DFT results

LiBi$_2$NbO$_6$ (P2$_1$/c, monoclinic); DSH; calculated smallest direct gap: 3.942 eV
AlWN$_3$ (Pmc2$_1$, orthorhombic); RS-DDH; calculated smallest direct gap: 2.635 eV; median energy of the optical transitions: 6.203 eV
K$_2$ThCu$_2$S$_4$ (C2/m, monoclinic); r2SCANh; calculated smallest direct gap: 2.043 eV [lab value: band gap = 2.17 eV (optical measurement)]
Cs$_4$Mg$_2$Cd$_2$Sb$_3$As (Fmm2, orthorhombic), under 2 GPa; HSE06; calculated smallest direct gap: 0.984 eV
Hf$_3$Ti$_2$S$_5$Se$_5$ (Cm, monoclinic), -3% biaxial strain in (010), no Poisson relaxation; HISS; calculated smallest direct gap: 0.869 eV
SO$_2$ (Aea2, orthorhombic), under 3 GPa; HSE06+D3; calculated smallest direct gap: 4.915 eV; hole mass (harmonic mean over directions): 1.546 m_e
ordered Sn$_{0.2}$Ge$_{0.8}$Te (Cm, monoclinic), -1% uniaxial strain parallel to [100]; PBE0@PBE (remark: doubtful); calculated smallest direct gap: 0.913 eV
Ag$_2$ZnSiSSe$_3$ (Cm, monoclinic), ε$_{biax}$ = +1.2% in the (001) plane; GW (G0W0@r2SCAN); calculated smallest direct gap: 1.869 eV